CdI2-type MgI₂ (P3̄m1, #164), under biaxial strain of +2% in the (0001) plane, other dimensions fixed; revPBE+D3(BJ); calculated minimum direct band gap: 3.686 eV
BeZnTe₂ (P3m1, #156); HSE06@PBE; calculated minimum direct band gap: 2.717 eV
alpha-LiAlO₂, (0001) plane strained biaxially by +1.2%; GW (G₀W₀@PBEsol); calculated minimum direct band gap: 9.036 eV
Rb₂PtC₂ (P3̄m1, #164); LDA; calculated minimum direct band gap: 1.105 eV
As, 2D sheet; PBE+D3; calculated minimum direct band gap: 0.591 eV
Sr₂SnZrO₆ (Amm2, #38), P = 2 GPa; vdW-DF-C09; calculated minimum direct band gap: 2.631 eV
AgO4I (I-42m), +0.5% biaxial strain in the (001) plane; LDA (remark: doubtful: the gap is so narrow that the bands may be crossed or inverted); calculated minimum direct band gap: 0.738 eV
orthorhombic BaPbO₃, -1.5% uniaxial deformation along [100]; GGA-PBE; calculated minimum direct band gap: 0.204 eV
FeSi-type RuSi (P213), +1.5% biaxial strain in the (001) plane, other dimensions held; GGA-PBEsol; calculated minimum direct band gap: 0.313 eV [measured: unstrained RuSi (P213): band gap 0.26 eV (electrical transport)]
ScGaO3 (R32); vdW-DF-cx; calculated minimum direct band gap: 3.747 eV
wurtzite AlN (P63mc), at 10 GPa; GW (G₀W₀@PBE); calculated minimum direct band gap: 6.021 eV [measured: AlN (wurtzite, P63mc) at ambient pressure: band gap 6.2 eV (300 K, direct)]
3R-MoS₂ (R3m, #160); optB88-vdW; calculated minimum direct band gap: 1.641 eV
Sc3InN4 (Cmmm), -1.2% biaxial strain in the (001) plane; HSE; calculated minimum direct band gap: 1.782 eV
ordered In₀.₅Ga₀.₅As (P3m1, #156); HSE; calculated minimum direct band gap: 0.194 eV [measured: In0.5Ga0.5As (alloy, F-43m): band gap 0.81 eV]
WZ AlAs; GGA-PBEsol; calculated minimum direct band gap: 1.699 eV [measured: AlAs (F-43m): smallest direct gap 3.0 eV (approximate)]
ordered CdSe₀.₅Te₀.₅ (P4̄m2, #115); HSE06@PBE; calculated minimum direct band gap: 1.075 eV
WS₂, 2D sheet, isotropic in-plane strain of +1%; GGA-PBE; calculated minimum direct band gap: 1.675 eV
GeSe (Fm3̄m, #225), lattice parameters set to SnSe values; HSE; calculated minimum direct band gap: 0.746 eV [measured: unstrained GeSe (orthorhombic layered, Pnma): smallest direct gap 1.21 eV (300 K, photoreflectance)]
SbTaO₄ (Cmmm, #65); GW (G₀W₀@PBE); calculated minimum direct band gap: 1.423 eV [measured: SbTaO4 (Pna21): band gap 3.7 eV (powder, diffuse reflectance)]
tetragonal zircon BiVO4 (I41/amd), at 3 GPa; WC; calculated minimum direct band gap: 2.317 eV
Y₂ScIn₃N₆ (C2, #5); HSEsol; calculated minimum direct band gap: 2.340 eV
Ga2TeSe (P-6m2), at 4 GPa; HSE06@PBE (remark: doubtful: the step to a band edge, which was taken from another method's bands, may not hold here); calculated minimum direct band gap: 0.868 eV [measured: GaTe0.5Se0.5 (alloy, monoclinic, C2/m): band gap 1.8 eV (nanostructure, photoluminescence)]
ordered Mg₀.₅Zn₀.₅O (R3m, #160), (0001) plane strained biaxially by +1.2%; PBE0; calculated minimum direct band gap: 4.040 eV [measured: Mg0.5Zn0.5O (alloy, P63mc): band gap 4.5 eV (film)]
As₂S₂Te (I4₁md, #109), lattice parameters set to Sb₂S₂Te values; r²SCAN+D3(BJ); calculated minimum direct band gap: 1.675 eV
In2GaAlO6 (P-6m2), +1% biaxial strain in the (0001) plane; PBE0@PBE; calculated minimum direct band gap: 4.091 eV
In₂GaAs₃ (P3m1, #156); r²SCAN (remark: doubtful: the gap is so narrow that the bands may be crossed or inverted); calculated minimum direct band gap: 0.056 eV
Ga₂AlAs₃ (P3m1, #156); GW (G₀W₀@PBE); calculated minimum direct band gap: 1.204 eV
ordered Mg₀.₅Zn₀.₅Cl₂, 2D sheet; HSE; calculated minimum direct band gap: 6.531 eV
MgZn3O4 (Amm2), -3.6% biaxial strain in the (010) plane; GW (G₀W₀@PBE); calculated minimum direct band gap: 2.736 eV [measured: Mg0.25Zn0.75O (alloy, wurtzite, P63mc): band gap 3.8 eV (film, 300 K, optical absorption)]
YAl3O6 (R3); HSE; calculated minimum direct band gap: 6.809 eV
SrReH₉ (P6₃/mmc, #194); HSE06@PBE; calculated minimum direct band gap: 4.813 eV
Sc₂GeSiO₇ (Cm, #8); r²SCAN; calculated minimum direct band gap: 5.165 eV